At the HSE06 level, Ta3Pd2 (I4/mmm) (+2% biaxial strain in the (001) plane, other dimensions held) (remark: without LO-TO splitting) shows a top zone-centre optical mode of 179 cm⁻¹.

According to OFR2, CuPtRh2 (I4/mmm) (in the IrRh2Pt lattice) has a theoretical band-gap energy of 0.00 eV.

At the PBEsol level, AlFe2Pt2 (C2/m) shows a theoretical density of 13.15 g/cm^3, an average distance from each atom to its closest neighbor of 2.560 Å, an a-axis lattice constant of 8.246 Å, a b-axis lattice constant of 3.731 Å, a length of lattice vector c of 5.773 Å and a conventional-cell β of 131.2 degrees.

According to LDA, Al2Ga2N3P (Cmm2) has a theoretical band-gap energy of 0.19 eV.

According to PBEsol, C3Ta5Zr (P3m1) (remark: without LO-TO splitting) has a top zone-centre optical mode of 655 cm⁻¹.

According to r²SCAN+D3(BJ)-ATM, Se2W (P6_3mc) has a relative energy vs. the 2H polytype of 4.38 meV atom⁻¹.

According to PBEsol, Ir3NbSi4 (R3) has a frequency of the lowest Γ-point optical mode (negative values denote imaginary frequencies) of 72.19 cm⁻¹.

When unstrained P2SiZn (I-42d) is measured, the band gap is 2.07 eV (experimental pseudodirect gap quoted from Landolt-Börnstein). At the HSE12s level, chalcopyrite-type P2SiZn (uniaxially strained by -2% along [110]) shows a theoretical band-gap energy of 2.04 eV.

According to PBEsol, B2GeMgN4 (I-42m) (pressure: 8 GPa) has a static dielectric constant of 10.5.

At the r²SCAN level, Be2CdTe6Zn3 (P3m1) shows a cell volume per atom of 27.6 Å³/atom.

According to LDA, AsBO3Sr3 (P6_3/mmc) (remark: doubtful: it includes the strain energy of another functional's geometry) has a ΔE_f of -2.61 eV atom⁻¹.

According to PET-MAD-S 1.6 (machine-learned potential), HgSe5Sn4 (I4/m) has a single-crystal elastic constant C44 of 16.81 GPa, an isotropic Poisson ratio (VRH) of 0.354, an aggregate compressional wave velocity V_P of 3.341 km/s, a transverse wave speed c_T in a polycrystalline solid of 1.589 km/s and a Θ_D (elastic) of 178.6 K.

At the PBEsol level, CaInAlS4 (Cmcm) shows a G_VRH of 11.19 GPa, a modulus of elasticity (Hill average) of 31.44 GPa, an isotropic Poisson ratio (VRH) of 0.405, an aggregate compressional wave velocity V_P of 4.757 km/s and a transverse wave speed c_T in a polycrystalline solid of 1.898 km/s.

At the optPBE-vdW level, InScSeTe2 (R-3m) shows a ΔE_f of -0.81 eV atom⁻¹.

According to PBEsol, SrAlPd2Ga (I-4m2) (on the lattice of SrMgPd2Ga) has an ab-plane electron-phonon resistivity at room temperature of 9.485 micro-ohm cm, a c-axis ρ_e-ph at room temperature of 29.97 micro-ohm cm, an electron-phonon coupling constant λ of 0.377 and a conduction-electron mean free path at room temperature of 9.814 nm.

According to r²SCAN, In3LaLu2 (P4/mmm) has a single-crystal elastic constant C33 of 84.71 GPa, a single-crystal elastic constant C44 of 48.94 GPa and an isotropic Poisson ratio (VRH) of 0.305.

At the HSE06 level, AlB2 (P6/mmm) shows a cell volume per atom of 8.5 Å³/atom.

At the LDA level, Au3Cu2V (P4/mmm) (remark: not the ground state; doubtful) shows a DOS within ~0.2 eV of E_F of 0.643 states/eV per atom.

According to PBE0, Cd3S3TeZn (P3m1) has a theoretical band-gap energy of 1.29 eV.

At the HSE06 level, NbO4Sc (I4_1/a) shows a cell volume per atom of 10.9 Å³/atom.

At the PBEsol level, V2Nb2CN3 (Pmm2) (remark: without LO-TO splitting) shows a top zone-centre optical mode of 634 cm⁻¹.

According to HSE06, LaNbRu3Ta (I4/mmm) has a DOS within ~0.4 eV of E_F of 0.448 states/eV per atom, a G_VRH of 82.05 GPa, a modulus of elasticity (Hill average) of 213.4 GPa, an ω_max(Γ) of the simulation cell of 273.4 cm⁻¹, an isotropic Poisson ratio (VRH) of 0.300 and an aggregate compressional wave velocity V_P of 5.083 km/s.

At the PBEsol0 level, Cl4Hf (I-42m) shows a theoretical minimum vertical band gap of 7.233 eV.

According to r²SCAN, H6Li2Pd (Fm-3m) has an average electron effective mass of 0.38 m₀.